Computed values

At the PBEsol level, cubic magnesium telluride (#216) shows a low-frequency dielectric constant of 8. As measured, MgTe (β, wurtzite, P63mc) has a static permittivity of 6.1.
At the r2SCAN level, rhombohedral ordered In$_{0.2}$Ga$_{0.8}$P (#160) (+1% [0001] uniaxial strain) shows a low-frequency dielectric constant of 12.
At the PBEsol level, orthorhombic Ba$_{3}$S$_{4}$Sn (#25) (P = 2 GPa) (remark: doubtful) shows a low-frequency dielectric constant of 19.
According to r²SCAN+D4, orthorhombic Br$_{2}$Cs$_{2}$H$_{4}$K$_{3}$Na (#38) has a low-frequency dielectric constant of 5.
At the r2SCAN level, rhombohedral La$_{2}$MgO$_{6}$Sn (#148) shows a low-frequency dielectric constant of 43. Experimentally, La2MgO6Sn (P21/c) has a static permittivity of 19.7 (powder, Hakki-Coleman microwave resonator).
According to r²SCAN+D3(BJ)-ATM, monoclinic CaCdS$_{3}$Zn (#8) has a low-frequency dielectric constant of 8.
At the PBEsol level, cubic CaF$_{6}$Pd (#225) ((111)-plane biaxial strain: +2%) shows a low-frequency dielectric constant of 5.
According to r2SCAN, LiAgPb2I6 (R3) (at 4 GPa) has a low-frequency dielectric constant of 14.
At the PBEsol level, tetragonal At$_{2}$Cs$_{2}$K$_{2}$O (#139) (remark: doubtful) shows a low-frequency dielectric constant of 7.
According to r2SCAN, rhombohedral Al$_{3}$Cd$_{2}$InO$_{8}$ (#166) has a low-frequency dielectric constant of 10.
At the PBEsol level, tetragonal Ac$_{2}$Br$_{2}$SSe (#115) (under biaxial strain of +1.5% in the (001) plane, other dimensions fixed) shows a low-frequency dielectric constant of 14.
According to r2SCAN, rhombohedral BBe$_{2}$F$_{2}$KO$_{3}$ (#155) has a low-frequency dielectric constant of 5.